Simulation summary

Task: estimate the r2SCAN+U+rVV10 result for spiroffite-type Co2Te3O8.
Answer: K0 59 GPa
Measurements on Co2Te3O8 (C2/c) find a bulk modulus of 40 GPa (powder, synchrotron X-ray diffraction in neon).